With r²SCAN, we obtain for Ga$_{4}$As$_{3}$P (Amm2) an average volume per atom of 23.3 Å³ per atom. With GGA-PBEsol, we obtain for Tl$_{2}$Na$_{2}$TiTe$_{4}$ (C222) an average volume per atom of 40.0 Å³ per atom. With GGA-PBEsol, we obtain for CsAgSiF$_{6}$ (P312) an average volume per atom of 18.9 Å³ per atom. With optB88-vdW, we obtain for Al3GaP3As (Pmm2) an average volume per atom of 21.4 Å³ per atom. With GGA-PBEsol, we obtain for Y$_{2}$SeS (R3m) an average volume per atom of 21.9 Å³ per atom. Calculations on B$_{3}$N$_{2}$As (I$\bar{4}$m2) with GFN1-xTB (tight binding) yield an average volume per atom of 8.3 Å³ per atom. Calculations on Cd$_{4}$SbAs$_{3}$Br$_{4}$ (Cm) with rVV10 yield an average volume per atom of 29.5 Å³ per atom. With r²SCAN, we obtain for LaZn$_{2}$Al$_{2}$ (P4/mmm) an average volume per atom of 19.8 Å³ per atom. When LaZn2Al2 (I4/mmm) is measured, the volume is 20.29 Å³/atom (diffraction). With GFN1-xTB (tight binding), we obtain for Ga$_{4}$AlBP$_{6}$ (P3m1) an average volume per atom of 20.6 Å³ per atom. With r²SCAN, we obtain for Hf$_{3}$Rh$_{6}$ZnGa$_{2}$ (Immm) an average volume per atom of 15.2 Å³ per atom. Calculations on AgGaBr$_{4}$ (C2) with PBEsol+D3(BJ) yield an average volume per atom of 28.9 Å³ per atom. With GGA-PBEsol, we obtain for Ca3AlGa2Si2NbO14 (C2) (+0.5% uniaxial strain along [100]) an average volume per atom of 12.1 Å³ per atom. Calculations on CaYCuS$_{3}$ (C2/m) with r2SCAN+D3(BJ)-ATM yield an average volume per atom of 20.6 Å³ per atom. With revTPSS, we obtain for SrAg3Si2 (P6/mmm) an average volume per atom of 19.6 Å³ per atom. Calculations on ScPtRhIn (F$\bar{4}$3m) with HSE yield an average volume per atom of 16.9 Å³ per atom. With DFT-LDA, we obtain for AlN (aluminium nitride) (P4$_{2}$/mnm) (+2% biaxial strain in the (110) plane) an average volume per atom of 10.9 Å³ per atom. Experimentally, unstrained AlN (P63mc) has a volume of 10.43 Å³/atom (diffraction).